K2CO3 (P63/mcm) by DFT (PBEsol) → calculated smallest direct gap 4.271 eV
L21 TiCo2Al, (001) biaxial strain, ε_∥ = +3.6%, ε_⊥ = 0 by DFT (PBEsol) (remark: without LO-TO splitting) → highest zone-center phonon 331 cm⁻¹
Mg2AgAlSe4 (I-42m) by BEEF-vdW → elastic constant C13 39.64 GPa, elastic constant C33 56.27 GPa, elastic constant C44 23.50 GPa, Poisson's ratio (Hill average) 0.338, longitudinal speed of sound in a polycrystal 4.189 km/s, transverse speed of sound in a polycrystal 2.071 km/s
tetragonal TiW2Ru5Al2 (P4/mmm) by DFT (PBEsol) (remark: without LO-TO splitting) → highest zone-center phonon 365 cm⁻¹
Pd5In7 (I4mm) by hybrid DFT (HSE06) → formation energy -0.60 eV per atom
tetragonal Ag2ZnPbSe4 (I-4) by DFT (r2SCAN) → formation energy -0.36 eV per atom
CaPtAu2 (P4/mmm) by hybrid DFT (HSE06) → elastic constant C33 150.7 GPa, elastic constant C44 55.69 GPa, Poisson's ratio (Hill average) 0.347, longitudinal speed of sound in a polycrystal 3.376 km/s, transverse speed of sound in a polycrystal 1.633 km/s, elastic Debye temperature 207.2 K
tetragonal Cu2STe (P-4m2) by PET-OMat-S (machine-learned potential) (remark: without LO-TO splitting) → highest zone-center phonon 311 cm⁻¹
orthorhombic RuPdCuGa (Pmmm) by hybrid DFT (HSE06) (remark: doubtful: it includes the strain energy of another functional's geometry) → formation energy -0.29 eV per atom
orthorhombic Hf2TaNbGe2 (Immm) by DFT (r2SCAN) → formation energy -0.66 eV per atom
rhombohedral BaPdZn2 (R-3m), constrained to the BaCuZn2 lattice by DFT (PBEsol) → resistivity times mean free path, ρλ (in the basal plane) 11.15 10⁻¹⁶ Ω m², resistivity times mean free path, ρλ (along c) 25.01 10⁻¹⁶ Ω m²
rhombohedral CsInS2 (R-3m), constrained to the TlInS2 lattice by hybrid DFT (HSE06) → calculated smallest direct gap 3.541 eV
monoclinic TlCu3O2 (P2) by N12 → calculated band gap 0.39 eV
monoclinic AcLaTl2Se3S (Pm) by DFT (PBEsol) → formation energy -1.41 eV per atom
tetragonal CaNiAlSi2 (I-4m2), constrained to the CaPdAlSi2 lattice by DFT-LDA → density of states within about 0.2 eV of the Fermi level 0.264 states/eV per atom
orthorhombic Rb2LiBi (Cmcm), -2% isotropic strain within the (001) plane by hybrid DFT (HSE06) → lowest optical phonon at the zone centre (negative if imaginary) 37.83 cm⁻¹
tetragonal CaAgGa3 (I-4m2), constrained to the CaMgGa3 lattice by hybrid DFT (HSE06) → density of states within about 0.2 eV of the Fermi level 0.319 states/eV per atom
monoclinic In4AlSb3P2 (Cm) by PET-OMAD-S (machine-learned potential) (remark: without LO-TO splitting) → highest zone-center phonon 400 cm⁻¹
tetragonal CaRhN (P4/mmm) by DFT-LDA → volume 15.2 Å³ per atom
orthorhombic Mg3HgS4 (Cmmm) by AK13 (remark: doubtful) → mean electronic relative permittivity 5.504, long-wavelength refractive index (mean over directions) 2.346
orthorhombic Zr4CN (Cmmm), -2% isotropic strain within the (010) plane by HSEsol → calculated band gap 0.00 eV
Sr2SnSe3 (P-3m1) by vdW-DF3-opt1 → formation energy -1.59 eV per atom
Cs2SnCl4I2 (I4/mmm) by TM → volume 34.5 Å³ per atom
rhombohedral In4GaAs3Sb2 (R3m), (11-20) biaxial strain, ε_∥ = +1.5%, ε_⊥ = 0 by SOGGA → lowest optical phonon at the zone centre (negative if imaginary) 26.65 cm⁻¹
tetragonal Pt4NbV3 (I4/mmm), constrained to the Co4NbV3 lattice by r2SCAN+rVV10 → density of states within about 0.2 eV of the Fermi level 0.601 states/eV per atom
tetragonal WPt3 (P4/mmm) by AM05 → density of states within about 0.2 eV of the Fermi level 0.740 states/eV per atom, mean Fermi velocity 5.296 10⁵ m/s
rhombohedral CsK2CeCl6 (R3) by PBE0 → largest spin moment on one atom 0.981 μB
Pt2CuZn (P4/mmm) by DFT (PBEsol) → elastic constant C13 192.5 GPa, elastic constant C33 230.7 GPa, elastic constant C44 98.56 GPa, Drude plasma energy (mean over directions) 6.468 eV, Drude plasma energy (in the basal plane) 6.244 eV, Drude plasma energy (along c) 6.895 eV
A15 V3Ir by hybrid DFT (HSE06) → volume 13.3 Å³ per atom; vs lab value: volume 13.70 Å³/atom (diffraction)
CdI2Cl (C2) by hybrid DFT (HSE06) → calculated band gap 2.76 eV
orthorhombic SrAl2Te2Se2 (Pnc2) by DFT (r2SCAN) → static dielectric constant 10.5
Cu2InGaTe4 (I-42m) by PET-MAD-S 1.6 (machine-learned potential) (remark: without LO-TO splitting) → highest zone-center phonon 211 cm⁻¹